{"compound": "GeSi4C7", "space_group": "P-6", "method": "PBE+D3", "theoretical band gap [eV]": 0.29}
{"compound": "2H-tantalum(IV) sulfide", "space_group": "P6_3/mmc", "method": "PBE+rVV10L", "volume [Å³ per atom]": 19.9, "experiment": "volume 19.18 Å³/atom (diffraction)"}
{"compound": "perovskite YGaO3", "method": "PBEsol", "remark": "without LO-TO splitting", "highest zone-center phonon frequency [cm⁻¹]": 650}
{"compound": "NaMnH4", "space_group": "Cmmm", "method": "PBEsol", "net magnetic moment [μB per atom]": 0.48}
{"compound": "NbVO4", "space_group": "Cmmm", "system": "+2.25% uniaxial strain along [001]", "method": "HSE06", "largest spin moment on one atom [μB]": 1.848}
{"compound": "Mg3CdO4", "space_group": "Pm-3m", "method": "r2SCAN", "bulk modulus [GPa]": 161}
{"compound": "W2PtSe2Te4", "space_group": "P3m1", "system": "on the lattice of Cr2PtSe2Te4", "method": "PBEsol", "theoretical band gap [eV]": 0.00}
{"compound": "Hg4P", "space_group": "R-3m", "method": "PBEsol", "formation energy [eV per atom]": 0.28}
{"compound": "orthorhombic terbium manganite", "method": "PBE+U", "formation energy [eV per atom]": -3.04}
{"compound": "Cs2Sn2BrCl5", "space_group": "I4/mmm", "method": "SevenNet-0 (machine-learned potential)", "remark": "without LO-TO splitting", "highest zone-center phonon frequency [cm⁻¹]": 242}
{"compound": "CoNiSi2", "space_group": "P2_1", "system": "on the lattice of RuNiSi2", "method": "r2SCAN", "density of states within about 0.2 eV of the Fermi level [states/eV per atom]": 0.441}
{"compound": "Ga5P2As3", "space_group": "Imm2", "system": "+1% uniaxial strain along [010]", "method": "PBEsol+D3", "theoretical band gap [eV]": 0.93, "experiment": "unstrained GaAs0.6P0.4 (alloy, F-43m): band gap 1.91 eV (300 K)"}
{"compound": "chalcopyrite magnesium silicon arsenide", "space_group": "I-42d", "method": "WC", "elastic Debye temperature [K]": 317.1}
{"compound": "Mg4ZnO5", "space_group": "I4/mmm", "method": "PBE+D2", "remark": "doubtful: it includes the strain energy of another functional's geometry", "formation energy [eV per atom]": -2.52}
{"compound": "calcium metatantalate", "space_group": "P4_2/mnm", "system": "+2.4% biaxial strain in the (100) plane, other dimensions held", "method": "PBE", "remark": "doubtful", "energy relative to the unstrained cell [meV/atom]": 17.44}
{"compound": "AuCu3-type LuGa3", "system": "+3% uniaxial strain along [111]", "method": "PBE", "lowest optical phonon at the zone centre (negative if imaginary) [cm⁻¹]": 84.45}
{"compound": "alpha-PbO2-type titania", "system": "+1.6% uniaxial strain along [001]", "method": "PBEsol", "static dielectric constant": 76.5, "experiment": "unstrained TiO2 (phase not stated): static permittivity 90 (ceramic, typical value, at 60 Hz)"}
{"compound": "B1 barium telluride", "method": "HSE06@PBE", "theoretical smallest direct gap [eV]": 2.533}
{"compound": "Ba2Zr2N3F3", "space_group": "P4mm", "system": "-1.5% biaxial strain in the (001) plane, other dimensions held", "method": "PBE", "remark": "doubtful", "energy relative to the unstrained cell [meV/atom]": 6.099}
{"compound": "cubic perovskite lead metastannate", "space_group": "Pm-3m", "method": "LDA", "mean electron effective mass [electron masses]": 0.25}
{"compound": "SnHgZnO3", "space_group": "Cm", "system": "at 8 GPa", "method": "RPBE", "density of states within about 0.2 eV of the Fermi level [states/eV per atom]": 0.044}
{"compound": "TiMoTe4", "space_group": "P-3m1", "system": "-1% biaxial strain in the (0001) plane", "method": "rev-vdW-DF2", "volume [Å³ per atom]": 25.8}
{"compound": "CaBPF10", "space_group": "P-62m", "method": "PBE", "theoretical smallest direct gap [eV]": 7.209}
{"compound": "delta-gallium(II) selenide", "space_group": "P6_3mc", "method": "HSE06@PBE", "theoretical smallest direct gap [eV]": 1.546, "experiment": "GaSe (P63mc): band gap 2.3 eV (film, 3 layers, 77 K, scanning tunnelling spectroscopy)"}
{"compound": "LaPd2P2", "space_group": "I4/mmm", "system": "+1.2% biaxial strain in the (001) plane", "method": "PET-OMat-S (machine-learned potential)", "energy relative to the unstrained cell [meV/atom]": 2.102, "mean in-plane stress, positive in tension [GPa]": 1.560}
{"compound": "TiPdS4", "space_group": "P2/m", "system": "on the lattice of HfPdS4", "method": "rVV10", "mean distance to the nearest neighbour [Å]": 2.464, "mean distance from the Ti site to its 6 nearest neighbours [Å]": 2.480}
{"compound": "In2AlSb3", "space_group": "P3m1", "method": "PBE0", "theoretical smallest direct gap [eV]": 1.760}
{"compound": "Li2GeTeO6", "space_group": "R3", "system": "-1% biaxial strain in the (11-20) plane", "method": "PBE", "lattice constant c [Å]": 13.11, "density [g/cm³]": 5.337, "mean distance to the nearest neighbour [Å]": 1.918, "shortest distance from Ge to its first shell of neighbours [Å]": 1.879, "longest distance from Ge to its first shell of neighbours [Å]": 1.977, "strain normal to the (11-20) plane [%]": 0.548, "experiment": "unstrained Li2GeTeO6 (R3): a = 5.008, c = 14.342 Å (diffraction)"}
{"compound": "MgGeO2", "space_group": "P4/nmm", "method": "rev-vdW-DF2", "volume [Å³ per atom]": 15.4}
{"compound": "BeCd3Zn3Se7", "space_group": "R3m", "method": "PBEsol", "density [g/cm³]": 5.441, "mean distance to the nearest neighbour [Å]": 2.433, "lattice constant a [Å]": 4.050, "lattice constant c [Å]": 70.58, "mean distance from the Be site to its 4 nearest neighbours [Å]": 2.359}
{"compound": "CaPbHf2O6", "space_group": "P4/mmm", "method": "r2SCAN", "remark": "doubtful: it includes the strain energy of another functional's geometry", "formation energy [eV per atom]": -3.22}
{"compound": "Hf2SnO6", "space_group": "Immm", "method": "HSE06", "theoretical band gap [eV]": 3.59}